Q: What does LDA give for hexagonal TaMoC2 in P6_3/mmc?
A: The average volume per atom is 11 Å³/atom.

Task: estimate the MACE-MPA-0 (machine-learned potential) result for rhombohedral PbB2HfSe6 in R-3.
Answer: average volume per atom 26 Å³/atom

Q: What does PET-OMAD-S (machine-learned potential) give for tetragonal PtNb2 in P4/nmm?
A: The average volume per atom is 17 Å³/atom.

Task: estimate the PET-OMat-S+D3(BJ) (machine-learned potential) result for rhombohedral ScI3 in R-3.
Answer: average volume per atom 37 Å³/atom

Task: estimate the r2SCAN result for orthorhombic Sn2Cs2Br5I in Amm2.
Answer: average volume per atom 41 Å³/atom

Q: What does r2SCAN give for trigonal FeInSrF6 in P3m1?
A: The average volume per atom is 14 Å³/atom.

Q: What does r2SCAN+SOC give for tetragonal ordered Mg0.5Hg0.5Se in P-4m2 (ε_biax = +3.6% in the (001) plane)?
A: The average volume per atom is 28 Å³/atom.

Task: estimate the N12 result for orthorhombic AlCuIrHf in Imm2.
Answer: average volume per atom 15 Å³/atom

Q: What does r2SCAN+rVV10 give for SnSb2Te4 in R-3m (+1.2% biaxial strain in the (0001) plane)?
A: The average volume per atom is 33 Å³/atom.
In experiments on unstrained SnSb2Te4 (R-3m), the volume is 31.94 Å³/atom (diffraction).

Task: estimate the PET-MAD-S 1.6 (machine-learned potential) result for tetragonal AgAu in P4/nmm.
Answer: average volume per atom 18 Å³/atom

Q: What does optB86b-vdW give for chalcopyrite GaAgSe2 ([110] axis strained uniaxially by +1.6%)?
A: The average volume per atom is 25 Å³/atom.
Measurements on unstrained GaAgSe2 (I-42d) find a volume of 24.42 Å³/atom (diffraction).

Q: What does r2SCAN+SOC give for orthorhombic Pt3Ta2 in Fmmm?
A: The average volume per atom is 16 Å³/atom.

Task: estimate the r2SCAN+D3(BJ) result for tetragonal H8N2IBr in P4mm.
Answer: average volume per atom 12 Å³/atom

Task: estimate the r2SCAN+D3(BJ) result for hexagonal Xe in P6_3/mmc (at 4.5 gigapascals).
Answer: average volume per atom 41 Å³/atom

Task: estimate the mBEEF result for cubic SnK2H6 in Fm-3m.
Answer: average volume per atom 16 Å³/atom

Q: What does PET-OMAD-S (machine-learned potential) give for B2 PdCu in Pm-3m?
A: The average volume per atom is 13 Å³/atom.
Experiment gives it a volume of 13.34 Å³/atom (diffraction).

Task: estimate the TPSS result for cubic Ga7Pd in Fm-3m.
Answer: average volume per atom 17 Å³/atom

Task: estimate the AM05 result for InAl4SbAs4 in Imm2 (+1% biaxial strain in the (001) plane).
Answer: average volume per atom 25 Å³/atom

Task: estimate the PET-OMAD-S (machine-learned potential) result for rhombohedral GaPt2La in R-3m.
Answer: average volume per atom 21 Å³/atom

Q: What does SCAN give for hexagonal TaB2 (ε_biax = +1.2% in the (10-10) plane)?
A: The average volume per atom is 9 Å³/atom.
Measurements on unstrained TaB2 (P6/mmm) find a volume of 8.93 Å³/atom (diffraction).

Q: What does r2SCAN give for rhombohedral Ga2InB2As5 in R3m?
A: The average volume per atom is 20 Å³/atom.

Task: estimate the PET-OMAD-S (machine-learned potential) result for zabuyelite (Li2CO3) in C2/c.
Answer: average volume per atom 10 Å³/atom
Measurements on it find a volume of 9.74 Å³/atom (diffraction).

Task: estimate the r2SCAN result for tetragonal InZnNbHf in P4mm.
Answer: average volume per atom 19 Å³/atom

Q: What does MACE-MPA-0+D3(BJ) (machine-learned potential) give for tetragonal AlAgSe2 in P-4m2?
A: The average volume per atom is 24 Å³/atom.
Experiment gives AlAgSe2 (I-42d) a volume of 23.83 Å³/atom (diffraction).